Simulation summary

crystal & space group & system & functional & remark & result & measured \\
\hline
ruthenium (Ru) & - & (10-10)-oriented film, thickness t ≈ 9 Å & PBE & - & D(E) averaged from about 0.2 eV below to about 0.2 eV above E_F 1.305 states/eV per atom & - \\
orthorhombic nickel germanide & Pnma & - & PBE & - & average volume per atom 13.7 Å^3/atom & volume 13.40 Å³/atom (diffraction) \\
tetragonal Au2HgSiTe4 & I-42m & - & LDA & doubtful & Voigt–Reuss–Hill shear modulus 16.95 GPa; Hill-averaged Young's modulus 46.52 GPa; elastic stiffness coefficient c11 74.57 GPa; elastic stiffness coefficient c12 54.80 GPa; elastic stiffness coefficient c13 54.54 GPa; elastic stiffness coefficient c33 69.71 GPa & - \\
rock-salt magnesium selenide (110) surface & - & 3.9-Å-thick slab & PBEsol & - & electron affinity (EA) 3.80 eV & - \\
HfZrO4 & I-4m2 & - & PBEsol & - & lattice constant a 3.991 angstrom; lattice parameter c 10.59 angstrom & - \\
trigonal TiNbCN & P3m1 & - & PBEsol & - & formation enthalpy -0.85 eV per atom & - \\
trigonal scandium indium gallium nitride ScInGaN3 & P3m1 & - & PBE & - & calculated band-gap energy 1.59 eV & - \\
orthorhombic Si2CN4 & Aea2 & - & PET-OMat-S+D3(BJ) (machine-learned potential) & - & average volume per atom 13.2 Å^3/atom & - \\
YNi2B2C & I4/mmm & (100) surface, 7.1 Å film & PBE & - & work function Φ 4.09 eV & - \\
monoclinic Bi2Sb2As3Br3 & Cm & isolated sheet, 1 monolayer & PBE+D3(BJ) & doubtful & ionisation energy 5.40 eV & - \\
rhombohedral GeSb2Se4 & R3m & isolated sheet, 2-layer slab & LDA & doubtful & work function Φ 5.75 eV & - \\
InGaAs2 & P-4m2 & neutral In vacancy (site 2 of 2), 24-atom cell, from the pure elements & PBEsol & - & E_form 3.18 eV & - \\